Computed values

## Zn3H4O5 in P-3m1, trigonal
GW (G0W0@PBE) results
calculated bandgap energy: 3.5 eV

## corundum-type In2O3
HSE06@PBE results
calculated bandgap energy: 2.4 eV
measured: band gap 3.0 eV (corundum type, approximate)

## PbGe3S4 in Cm, monoclinic
PBE results
calculated bandgap energy: 0.5 eV

## AlGa3O6 in Cm, monoclinic, biaxially strained by -1% in the (010) plane
HSE06@PBE results
calculated bandgap energy: 4.6 eV
measured: Al0.5Ga1.5O3 (alloy, monoclinic beta, C2/m): band gap 5.15 eV (film, XPS energy loss onset)

## ZrTiO4 in I41/a
GW (G0W0@PBE) results
calculated bandgap energy: 4.9 eV
measured: ZrTiO4 (alloy, Pbcn): band gap 3.65 eV (diffuse reflectance at room temperature)

## Sc2LuLaO6 in P4/mmm, tetragonal
r2SCAN results
calculated bandgap energy: 3.2 eV

## ScYN2 in P3m1
PBE results
calculated bandgap energy: 1.4 eV

## CuTa in P6_3/mmc, hexagonal
PBEsol results
calculated bandgap energy: 0.0 eV